Computed values

formula & symmetry & system & method & remark & result & measured \\
\hline
monoclinic Cl$_{2}$Fe & #12 & biaxial ε$_{∥}$ = +3%, (001) plane & GGA-PBEsol & not the ground state & magnetic moment 0.00 Bohr magnetons per atom & unstrained Cl2Fe (R-3m): saturation moment per atom = 1.467 μB (single crystal, in a saturating field, 4.2 K, saturation magnetisation above the metamagnetic transition) \\
Te$_{2}$W & - & 2D form & GGA-PBEsol & - & ionization potential (IP) 4.77 eV & - \\